Computed values

| compound | space group | case | theory | result | measured |
|---|---|---|---|---|---|
| rock-salt YSe | Fm-3m, cubic | +1.6% strain along the [001] axis, no transverse cell relaxation | SOGGA | density of states within about 0.2 eV of the Fermi level 0.491 states/eV per atom; mean Fermi velocity 8.415 10⁵ m/s; energy relative to the unstrained cell 3.648 meV/atom; uniaxial stress, positive in tension 3.214 GPa | - |
| SrCaLa2Ag2S6 | Pm, monoclinic | - | r²SCAN0 | theoretical band gap 3.12 eV | - |
| Au3GaSbBi | P2_1/m, monoclinic | - | GGA-PBEsol | mean distance from the Ga site to its 5 nearest neighbours 2.637 Å | - |
| ordered Ba0.25Sr0.75S | P4/mmm, tetragonal | - | GGA-PBEsol | formation energy -2.17 eV/atom | - |
| Mn2Pd3Ni5 | P4/mmm, tetragonal | - | MACE-MPA-0 (machine-learned potential) | shear modulus (Hill average) 44.26 GPa; Young's modulus (Hill average) 120.7 GPa; elastic constant C11 222.0 GPa; elastic constant C12 71.36 GPa; elastic constant C13 154.0 GPa; elastic constant C33 173.9 GPa | - |
| Sn2Ge2Si3 | R3m, rhombohedral | +0.8% (0001) biaxial strain | GFN1-xTB (tight binding) | volume 25.8 Å³/atom | - |
| HgZn2SeTe2 | P3m1, trigonal | - | TASK | hole mass (harmonic mean over directions) 0.237 m_e | - |
| cinnabar-type HgSe | - | - | r²SCAN+D3(BJ) | volume 26.4 Å³/atom | HgSe (F-43m): volume = 28.07 Å³/atom (diffraction) |
| Ti3VO8 | C222, orthorhombic | -0.75% (100) biaxial strain | PET-OMat-S (machine-learned potential) | volume 11.6 Å³/atom | - |
| Pd5Cu | P4/mmm, tetragonal | - | DFT-LDA | density of states within about 0.2 eV of the Fermi level 1.774 states/eV per atom | - |
| cubic perovskite TlMnF3 | - | -2% axial strain in the [001] direction | B3PW91 | magnetic moment 0.00 μB/atom | - |
| Y3O | R-3c, rhombohedral | - | rMGGAC | density of states within about 0.2 eV of the Fermi level 0.979 states/eV per atom | - |
| ThNI | - | sheet | HSE | electron affinity 2.67 eV | - |
| Sc2Sb4O8BrCl | I4/mmm | - | AM05 | hole mass (harmonic mean over directions) 0.648 m_e | - |
| Y3ZrRh4 | P4/mmm, tetragonal | +2% biaxial (001) strain at constant perpendicular cell length | PET-OMAD-S (machine-learned potential) | energy relative to the unstrained cell 11.77 meV/atom; mean in-plane stress, positive in tension 4.825 GPa | - |
| Ge2H12B2N2 | P2_1/c, monoclinic | at 3 gigapascals | r²SCAN+rVV10 | longest distance from B to its first shell of neighbours 1.216 Å; change in volume -14.43 % | - |